DFT results

GGA-PBEsol gives Ni3Pt2CoSi6 in P4mm a volume of 12.4 Å^3/atom.
MACE-MPA-0 (machine-learned potential) gives SnHf2SiO8 in Cmm2 a lowest zone-centre optic mode frequency (negative when imaginary) of 99.77 cm^-1.
GGA-PBEsol predicts that V2ErRb3O8 in P-3m1 (+1.2% biaxial strain in the (11-20) plane) (remark: not the ground state) has a volume of 17.4 Å^3/atom.
PET-OMat-S (machine-learned potential) predicts that RhPd2Cr in P4/mmm has a volume of 14.3 Å^3/atom.
r2SCAN+rVV10 gives TlAuCl4 in C2/m (on the lattice of AuTlBr4) (remark: doubtful) a me* of 1.39 m_e.
Stillinger-Weber (force field) predicts that HgCd7S6Se2 in P3m1 has a lowest zone-centre optic mode frequency (negative when imaginary) of 29.10 cm^-1.
r²SCAN gives GeCrF6 in R-3 a net spin moment of 0.50 Bohr magnetons per atom.
MACE-MPA-0 (machine-learned potential) predicts that La3GdO in P4/mmm has a volume of 27.7 Å^3/atom.
rVV10 predicts that C4H9NO4Se in Pc (at 2 GPa) has a me* of 1.94 m_e.
r²SCAN gives TlGaF6 in R-3 (+3% biaxial strain in the (0001) plane, other dimensions held) (remark: doubtful) a hole effective mass (harmonic mean over directions) of 2.961 m_e.
rVV10 predicts that CuCl2 in P21/c has a shear modulus (VRH average) of 11.73 GPa, a Young's modulus E in the Hill approximation of 30.36 GPa, a largest atomic spin magnetic moment of 0.513 Bohr magnetons and a νH of 0.295. In experiments on CuCl2 (C2/m), the ordered moment is 0.5 μB (for Cu, at 2 K, by neutron diffraction, on a powder).
DFT-LDA predicts that H5PCl2 in Imm2 has a computed smallest direct gap of 5.395 eV.
MS1 gives Sn2FeBa3O9 in P-3m1 (at 10 GPa) (remark: doubtful: the cell isn't fully relaxed) an electronic density of states near the Fermi level (within about 0.4 eV) of 0.168 states/eV per atom, an electron spin polarization in an energy window around EF of -99.49 % and a largest atomic spin magnetic moment of 1.611 Bohr magnetons.
LAK gives P13C2 in R-3m a computed electronic band gap of 0.00 eV.
HSE03 gives MnSe in R-3m a computed electronic band gap of 2.04 eV. When MnSe (NaCl type, Fm-3m) is measured, the band gap is 2.5 eV.
HSE gives Al2TiN3 in Cmmm a computed electronic band gap of 0.00 eV.
GGA-PBEsol gives Al3Ni2 in I4/mmm a formation energy per atom of -0.52 eV/atom. In experiments on Al3Ni2 (P-3m1), the formation enthalpy is -282.42 kJ/mol, or -0.58542 eV/atom (298 K).
HSE predicts that HgMnF2 in C2/m (+3% biaxial strain in the (001) plane, other dimensions held) has a computed electronic band gap of 1.12 eV.
optB88-vdW gives W2NbS3Te3 in Cm (+2.4% biaxial strain in the (100) plane, other dimensions held) an electronic density of states near the Fermi level (within about 0.2 eV) of 0.354 states/eV per atom.
rVV10 gives octafluoronaphthalene (C10F8) a volume of 12.0 Å^3/atom. In the lab, it shows a volume of 11.76 Å³/atom (100 K, diffraction).
AM05 gives GaHf4S8 in F-43m a computed electronic band gap of 0.00 eV.
HSE predicts that Hf4C3O in R-3m has a formation energy per atom of -1.45 eV/atom.
DFT-LDA gives AgRbSiBr6 in P312 a computed electronic band gap of 1.33 eV.
CAM-B3LYP gives Sc6SeTe8 in P3m1 a computed smallest direct gap of 4.386 eV.
DFT-LDA predicts that TaTi4W5 in P4/mmm has an electronic density of states near the Fermi level (within about 0.2 eV) of 1.357 states/eV per atom.
r²SCAN gives Cd2AgPt3 in P4/mmm (on the lattice of Pt3AgZn2) a reflectivity at 589 nm of 58.47 %, a 589 nm refractive index of 2.552, an extinction coefficient k at 589 nm of 3.458, a 193 nm refractive index of 1.489 and an extinction coefficient k at 193 nm of 1.555.
r²SCAN predicts that GaCo7 in I4/mmm (remark: doubtful) has a volume of 11.2 Å^3/atom.
r²SCAN gives Zn2Cd3Te5 in Cm (-0.8% biaxial strain in the (100) plane) a d_max from Zn to its first coordination shell of 2.676 angstrom and a lattice strain perpendicular to the (100) planes of 0.738 %.
AM05 gives Mn2N in Pnnm an electronic density of states near the Fermi level (within about 0.2 eV) of 0.707 states/eV per atom, an electron spin polarization in an energy window around EF of -8.02 % and a largest atomic spin magnetic moment of 2.131 Bohr magnetons. As measured, Mn2N (ξ-Fe2N type, Pbcn) has an ordered moment of 1.4 μB (for Mn, 230 K, neutron diffraction).
MACE-MPA-0 (machine-learned potential) gives PbSrO2 in P-3m1 an elastic tensor component C44 of 20.62 GPa, a νH of 0.353, an aggregate compressional wave velocity VP of 3.805 km/s, a polycrystalline shear wave velocity of 1.811 km/s and an elastic Debye temperature θD of 232.0 K.
r²SCAN predicts that Bi2InS4Cl in C2/m has a shear modulus (VRH average) of 18.68 GPa, a Young's modulus E in the Hill approximation of 46.36 GPa, a νH of 0.240, an aggregate compressional wave velocity VP of 3.024 km/s and a polycrystalline shear wave velocity of 1.767 km/s.
r²SCAN predicts that A-Ce2O3 (-4.5% biaxial strain in the (11-20) plane, other dimensions held) has a net spin moment of 0.40 Bohr magnetons per atom.